Computed values

With r2SCAN, we obtain for cubic Ti2C (biaxially strained by +1% in the (001) plane) a calculated bandgap energy of 0.00 eV.
With HSE06@PBE, we obtain for Rb2PNO6 (Pm) (in the unit cell of K2PNO6) a calculated bandgap energy of 5.20 eV.
With r2SCAN+rVV10, we obtain for Co (Fm-3m) a net spin moment of 1.82 μB per atom. As measured, Co (Fm-3m) has a saturation moment per atom of 1.7 μB (close-packed cubic).
With PBEsol, we obtain for NbTaSi2C4 (P3m1) (P3m1 ordering, 40% unlike pairs) an average volume per atom of 12.2 Å³ per atom.
Calculations on Ga2Re (P63/mmc) with r2SCAN yield an average volume per atom of 16.0 Å³ per atom.
With LDA, we obtain for Zn2CdS3 (P3m1) a calculated bandgap energy of 1.32 eV.
Calculations on Cs2NaCoF6 (Fm-3m) (-0.5% uniaxial strain along [111]) with PET-OMat-S (machine-learned potential) yield a strain energy per atom of 0.079 meV atom⁻¹ and a σ_uniaxial (tensile > 0) of -0.297 GPa.
With r2SCAN, we obtain for CrSBr (Pmmn) a maximum site-projected spin moment of 3.053 Bohr magnetons. Experiment gives it an ordered moment of 3.09 μB (for Cr, at 1.8 K, by neutron diffraction, on a powder).
Calculations on MoWO6 (Imma) (at p = 4.5 GPa) with r2SCAN yield a calculated bandgap energy of 0.50 eV.
With PBEsol, we obtain for NiCoHfSi2 (I-4m2) (biaxially strained by +0.75% in the (100) plane) a net spin moment of 0.08 μB per atom.
Calculations on ScBN2 (P3m1) (at p = 5 GPa) with revPBE yield a calculated bandgap energy of 1.94 eV.
With PBE, we obtain for AlRhFe2 (P4/mmm) a density of states within about 0.2 eV of the Fermi energy of 0.714 states/eV per atom, a mean magnitude of the group velocity on the Fermi surface of 2.957 10⁵ m/s, a spin polarisation of the electronic states near the Fermi level of 37.38 % and a maximum site-projected spin moment of 2.175 Bohr magnetons.